GeZr2O6 (C222) by MACE-MPA-0+D3(BJ) (machine-learned potential) -> formation energy -2.70 eV/atom
ZrTe2, atomically thin sheet, +1.5% in-plane biaxial strain by revPBE (remark: doubtful) -> energy relative to the unstrained cell 1.940 meV/atom
Sc3YAl2N6 (C2/m) by DFT (r2SCAN) (remark: doubtful) -> mean electronic relative permittivity 8.218
ScAl3O6 (Cm) by DFT (r2SCAN) -> shortest distance from Al to its first shell of neighbours 1.750 Å, longest distance from Al to its first shell of neighbours 2.047 Å
SnGeTe2 (Cm) by HSE06@PBE -> calculated smallest direct gap 0.457 eV
Li3SbNi2O6 (C2/c), +0.75% isotropic strain within the (100) plane by DFT (PBE) -> lattice constant a 9.938 Å, lattice constant b 9.147 Å, lattice constant c 5.303 Å, density 4.943 g/cm³, mean distance to the nearest neighbour 2.013 Å, shortest distance from Li to its first shell of neighbours 1.989 Å
GeSSe (Pc) by SevenNet-0 (machine-learned potential) (remark: doubtful: it relaxed to a cell whose proportions differ from the given one's by over 8%) -> transverse speed of sound in a polycrystal 1.566 km/s, elastic Debye temperature 171.8 K
TiGeSiO6 (P2), uniaxial strain ε = -1% along [010] by DFT (r2SCAN) -> volume 16.6 Å³/atom
TiSn3S7Se (P3m1) by DFT-LDA (remark: doubtful: the gap is so narrow that the bands may be crossed or inverted) -> calculated band gap 0.02 eV
SnAl2 (P6222) by RPBE -> volume 21.3 Å³/atom
Au2BiGaO4 (P-3m1) by DFT (r2SCAN) -> electron effective mass 0.46 m_e
PtNiGeSi (P21/m), shear strain of +4.5% between the [001] and [010] directions by DFT (PBE) -> calculated band gap 0.00 eV
HfS2, sheet, +2% uniaxial strain along a shortest lattice vector, other dimensions held by DFT (PBEsol) -> electron affinity 5.23 eV
AlBN2 (Pmn21) by PBE0@PBE -> calculated smallest direct gap 6.687 eV
LaAg2AlO4 (C2/m), at 10 GPa by revPBE+D3(BJ) -> volume 13.6 Å³/atom
Mo4SSe7 (Pm), uniaxial strain ε = +2% along [100] by GFN1-xTB (tight binding) (remark: doubtful: it relaxed to a cell whose proportions differ from the given one's by over 8%) -> volume 20.2 Å³/atom
Ru5Ni (P-6m2) by MACE-MPA-0 (machine-learned potential) -> bulk modulus 304 GPa
SnSeTe, atomically thin sheet, lattice parameters set to WSeTe values by WC -> work function 5.11 eV
Mg2GeSiN4 (Pc) by DFT (PBEsol) -> formation energy -1.02 eV/atom
SrHfRu2Ge2 (Pmn21), uniaxial strain ε = -1% along [010] by DFT (PBEsol) -> density of states within about 0.4 eV of the Fermi level 0.598 states/eV per atom
LiBS2 (P3m1), uniaxial strain ε = -2% along [0001] by DFT (r2SCAN) -> calculated smallest direct gap 1.518 eV
FeCoSi4 (R-3m), +2.4% isotropic strain within the (0001) plane by DFT-LDA -> density of states within about 0.2 eV of the Fermi level 0.572 states/eV per atom
WMoTe4 (P-6m2) by rev-vdW-DF2 -> volume 25.4 Å³/atom
W2S3Te (P3m1), +1% uniaxial strain along [1-100] by rev-vdW-DF2 -> hole mass (harmonic mean over directions) 0.835 m_e, energy relative to the unstrained cell 1.167 meV/atom, uniaxial stress, positive in tension 1.988 GPa
MgCuPCl (Pmm2), uniaxial strain ε = -1.5% along [100] by PW91 -> volume 22.5 Å³/atom
AlBNAs (R3m), -2.25% biaxial strain in the (10-10) plane by DFT (PBEsol) -> strain normal to the (10-10) plane 0.954 %
Al2SeS (P-6m2) by PBE+D3 -> bulk modulus 33 GPa
hexagonal CsCdBr3, shear strain of +5.4% between the [11-20] and [1-100] directions by DFT (PBEsol) -> lowest optical phonon at the zone centre (negative if imaginary) 19.60 cm⁻¹, mean electronic relative permittivity 3.571, long-wavelength refractive index (mean over directions) 1.890 [measured: unstrained CsCdBr3 (P63/mmc): refractive index 1.76 (at 1000 nm, quoted in a review table)]
Cd3S2Se (P3m1), -1.5% isotropic strain within the (0001) plane by Stillinger-Weber (force field) -> volume 25.2 Å³/atom
Ca2ZrTiO6 (I4/m) by GW (G0W0@PBE) -> calculated smallest direct gap 4.504 eV
MgBi2O5 (Cmcm), at 3 GPa by PW91 -> calculated band gap 0.00 eV
CoCu (P-6m2) by MEAM (force field) -> volume 11.6 Å³/atom